Simulation summary

In experiments on FeF2 (P42/mnm), the volume is 12.17 Å³/atom (diffraction). Within r2SCAN+U+rVV10, FeF2 (space group P2/m) is found to have a volume per atom of 12.1 A^3/atom.
InCu4Mn (space group F-43m) was studied in DFT-r2SCAN, where its volume per atom equals 13.8 A^3/atom.